Calculated properties

1. N₄V₃Zr (Cmmm): GGA-PBE (remark: not the ground state; doubtful) volume 9.7 Å³ per atom
2. Co₂InZr₂ (P4/mbm): MACE-MPA-0 (machine-learned potential) volume 17.0 Å³ per atom
3. O₆Sr₂TiZr (P4/mmm): r²SCAN volume 13.1 Å³ per atom
4. AuCuNiSn (Pmn2₁), +0.5% [001] uniaxial strain: PET-OMat-S (machine-learned potential) volume 15.4 Å³ per atom
5. AlCdCuO₃ (P3m1), under 8 GPa pressure: MACE-MPA-0 (machine-learned potential) volume 10.3 Å³ per atom
6. C₃Nb₃SiV (P3m1), -1% [11̄00] uniaxial strain: r²SCAN volume 11.9 Å³ per atom
7. GeIrPtSi (Pm): GGA-PBE volume 15.6 Å³ per atom
8. SrAl2TiO6 (R32), at 5 GPa: PW91 volume 10.1 Å³ per atom
9. cubic PTO: SCAN volume 12.2 Å³ per atom [expt.: PbTiO3 (P4mm): volume 12.68 Å³/atom (298 K, diffraction)]
10. GeP₄Si₂ (P2₁/m): MACE-MPA-0 (machine-learned potential) volume 21.9 Å³ per atom
11. Br₃K₂ (R3̄c): GGA-PBE (remark: doubtful: it relaxed to a cell whose proportions differ from the given one's by over 8%) volume 40.8 Å³ per atom
12. O₆PbSr₂Ti (I4/m): r²SCAN volume 13.2 Å³ per atom
13. AsBrCoZn (R3m), -1.2% (0001) biaxial strain: GGA-PBEsol volume 19.2 Å³ per atom
14. β-tridymite SiO2 (P63/mmc): SevenNet-l3i5 (machine-learned potential) volume 17.3 Å³ per atom [expt.: volume 15.23 Å³/atom (diffraction)]
15. cristobalite-type BPO4 (I-4), -0.5% uniaxial strain along [100]: r2SCAN+D4 volume 10.3 Å³ per atom [expt.: unstrained BPO4 (I-4): volume 10.38 Å³/atom (diffraction)]
16. Br₅Cs₃Zn (I4/mcm): SevenNet-0 (machine-learned potential) volume 41.8 Å³ per atom